NaLaHf2O6 in Imm2, neutral F interstitial, 30-atom cell | DFT-HSE06 | computed largest spacing between adjacent energy levels near the Fermi level: 2.950 eV | computed E_gap (HOMO-LUMO): 2.724 eV | net magnetic moment of the simulation cell (spin only): 1 Bohr magnetons | maximum spin magnetic moment on a single atom: 0.533 Bohr magnetons
Sr2AgO2Br in R-3m, Hg_Ag defect, 1 in every 4 substituted | CAM-B3LYP (remark: doubtful) | computed largest spacing between adjacent energy levels near the Fermi level: 4.039 eV
In2SiO5 in P-1, Mg_In defect (site 4 of 4), 1 in every 8 substituted | DFT (LDA) (remark: doubtful: the moment doesn't fit the electron count, so bands are partly filled on this k-mesh) | computed largest spacing between adjacent energy levels near the Fermi level: 2.440 eV | computed E_gap (HOMO-LUMO): 0.000 eV
W2OF8 in C2/m | r2SCAN+SOC | computed largest spacing between adjacent energy levels near the Fermi level: 4.537 eV | computed E_gap (HOMO-LUMO): 0.303 eV
coesite (SiO2), Se_Si defect (site 2 of 2), 1 in every 8 substituted | DFT-r2SCAN | computed largest spacing between adjacent energy levels near the Fermi level: 4.224 eV | computed E_gap (HOMO-LUMO): 4.224 eV [observed: undoped SiO2 (amorphous, fused silica): band gap = 9.0 eV (298 K)]
GaAl5P2As4 in P3m1, v_Al (q = 0) defect (site 2 of 5), 48 atoms per supercell | DFT (LDA) (remark: doubtful: the moment doesn't fit the electron count, so bands are partly filled on this k-mesh) | computed largest spacing between adjacent energy levels near the Fermi level: 0.796 eV | computed E_gap (HOMO-LUMO): 0.000 eV
vanadium tantalum oxide (VTaO4) in P2/c, Ta_i (q = 0) defect, 24 atoms per supercell | TPSSh (remark: doubtful) | computed largest spacing between adjacent energy levels near the Fermi level: 0.711 eV | computed E_gap (HOMO-LUMO): 0.711 eV | net magnetic moment of the simulation cell (spin only): 7 Bohr magnetons | maximum spin magnetic moment on a single atom: 2.402 Bohr magnetons
beta1-K2UF6 | DFT-HSE06 (remark: doubtful) | computed largest spacing between adjacent energy levels near the Fermi level: 3.535 eV
SnGeSe2 in P2_1/c, O_i (q = 0) defect, 32 atoms per supercell | DFT-HSE06 | computed largest spacing between adjacent energy levels near the Fermi level: 1.306 eV | computed E_gap (HOMO-LUMO): 1.306 eV
Ga3Al3B2P8 in R3m, As_P defect (site 1 of 8), 1 in every 24 substituted | DFT (LDA) | computed largest spacing between adjacent energy levels near the Fermi level: 0.736 eV | computed E_gap (HOMO-LUMO): 0.736 eV
Bi2Sb4SeTe8 in P3m1, neutral Sb-on-Te antisite (site 3 of 8), 45-atom cell | r2SCAN+D3(BJ)-ATM | computed largest spacing between adjacent energy levels near the Fermi level: 0.323 eV | computed E_gap (HOMO-LUMO): 0.000 eV
barium platinum oxide (Ba4PtO6) in R-3c, Nb_Pt defect, 1 in every 4 substituted | DD-r2SCANH (remark: doubtful: the run may have ended in a false, metastable or unconverged electronic or spin state) | computed largest spacing between adjacent energy levels near the Fermi level: 3.286 eV | computed E_gap (HOMO-LUMO): 0.000 eV
Ag3AsO4 in R3c, S_O defect (1-fold site), 1 in every 16 substituted | DFT-HSE06 | computed largest spacing between adjacent energy levels near the Fermi level: 1.591 eV | computed E_gap (HOMO-LUMO): 1.591 eV [observed: undoped Ag3AsO4 (P-43n): band gap = 1.55 eV (powder, diffuse reflectance)]
triclinic CaGe2O5, Se_O defect (site 3 of 5), doped with 3.33% selenium | DFT-r2SCAN (remark: doubtful: the cell isn't fully relaxed) | computed largest spacing between adjacent energy levels near the Fermi level: 2.862 eV | computed E_gap (HOMO-LUMO): 2.862 eV
lithium chromium chloride (Li2CrCl4) in C2/c, O_i (q = 0) defect, 28 atoms per supercell | DD-RSH-CAM (remark: not the ground state; doubtful) | computed largest spacing between adjacent energy levels near the Fermi level: 4.772 eV
strontium vanadium oxide (SrVO3) in P2_1/m, Nb_V defect, 1 in every 6 substituted | DFT-r2SCAN | computed largest spacing between adjacent energy levels near the Fermi level: 2.190 eV | computed E_gap (HOMO-LUMO): 0.000 eV
LiLa2CuO2S2 in P-4m2, Cd_Cu defect, 1 in every 4 substituted | DFT-HSE06 | computed largest spacing between adjacent energy levels near the Fermi level: 2.365 eV | computed E_gap (HOMO-LUMO): 0.000 eV
MnS in I-4m2 | DD-RSH-CAM | computed largest spacing between adjacent energy levels near the Fermi level: 3.524 eV | computed E_gap (HOMO-LUMO): 3.524 eV | maximum spin magnetic moment on a single atom: 4.411 Bohr magnetons [observed: MnS (α, Fm-3m): ordered moment = 5 μB (for Mn, low temperature, neutron diffraction)]
Pb3O4 in Pbam, Be substituting for Pb (site 2 of 2), 1 in 12 | r2SCAN+rVV10 | computed largest spacing between adjacent energy levels near the Fermi level: 1.343 eV | computed E_gap (HOMO-LUMO): 1.343 eV [observed: undoped Pb3O4 (red lead, P42/mbc): band gap = 2.25 eV]
scandium gallium aluminum nitride (ScGa3Al2N6) in R3, P_N defect (site 2 of 4), 1 in every 24 substituted | DFT (LDA) | computed largest spacing between adjacent energy levels near the Fermi level: 2.499 eV | computed E_gap (HOMO-LUMO): 2.499 eV
yttrium scandium aluminum nitride (YSc4Al3N8) in R3m | GW (G0W0 from r2SCAN) | computed largest spacing between adjacent energy levels near the Fermi level: 0.942 eV | computed E_gap (HOMO-LUMO): 0.942 eV
hexagonal LaBr3 | DD-RSH-CAM | computed largest spacing between adjacent energy levels near the Fermi level: 5.589 eV | computed E_gap (HOMO-LUMO): 5.589 eV [observed: optical gap = 5.4 eV (10 K, synchrotron luminescence excitation spectra)]
Pb2SSe in Pm | B3PW91 | computed largest spacing between adjacent energy levels near the Fermi level: 1.045 eV | computed E_gap (HOMO-LUMO): 1.045 eV [observed: PbS0.5Se0.5 (alloy, Fm-3m): band gap = 0.33 eV (300 K)]
Mg8Cd8S4AsTe11 in C2 | r2SCANh | computed largest spacing between adjacent energy levels near the Fermi level: 1.263 eV | computed E_gap (HOMO-LUMO): 0.833 eV | maximum spin magnetic moment on a single atom: 0.322 Bohr magnetons
Cd2Zn3S3Se2 in Imm2, S_i (q = 0) defect, 30 atoms per supercell | DFT-r2SCAN | computed largest spacing between adjacent energy levels near the Fermi level: 1.334 eV | computed E_gap (HOMO-LUMO): 1.334 eV
SnGe5Se5Te in P3m1 | DFT-r2SCAN | computed largest spacing between adjacent energy levels near the Fermi level: 0.414 eV | computed E_gap (HOMO-LUMO): 0.414 eV
mercury sulfide (HgS) in P4_2/mnm, v_Hg (q = 0) defect, 32 atoms per supercell | GAM | computed largest spacing between adjacent energy levels near the Fermi level: 0.281 eV | computed E_gap (HOMO-LUMO): 0.000 eV [observed: undoped HgS (α (trigonal)): band gap = 2.0 eV]
magnesium hafnium oxide (Mg2HfO4) in Fd-3m, v_Mg (q = 0) defect, 28 atoms per supercell | LAK | computed largest spacing between adjacent energy levels near the Fermi level: 4.508 eV | computed E_gap (HOMO-LUMO): 0.046 eV
CdHg2SeO6 in P-1, Cl substituting for O (site 1 of 6), 1 in 24 | DFT-HSE06 | computed largest spacing between adjacent energy levels near the Fermi level: 1.589 eV | computed E_gap (HOMO-LUMO): 1.589 eV | net magnetic moment of the simulation cell (spin only): 1 Bohr magnetons | maximum spin magnetic moment on a single atom: 0.202 Bohr magnetons
BaLaCuS3 in Pnma | DFT-HSE06 | computed largest spacing between adjacent energy levels near the Fermi level: 1.945 eV | computed E_gap (HOMO-LUMO): 1.945 eV
cesium lithium mercury selenide (CsLiHgSe2) in C2/m | DFT-HSE06 | computed largest spacing between adjacent energy levels near the Fermi level: 2.937 eV | computed E_gap (HOMO-LUMO): 2.937 eV
barium lanthanum ruthenium oxide (Ba2LaRuO6) in R-3 | HSEsol (remark: not the ground state; doubtful: a hybrid seldom loses a moment, so this one has probably kept a false state from its start) | computed largest spacing between adjacent energy levels near the Fermi level: 2.023 eV | computed E_gap (HOMO-LUMO): 2.023 eV | maximum spin magnetic moment on a single atom: 0.000 Bohr magnetons [observed: Ba2LaRuO6 (P-1): ordered moment = 1.96 μB (powder, for Ru, neutron diffraction)]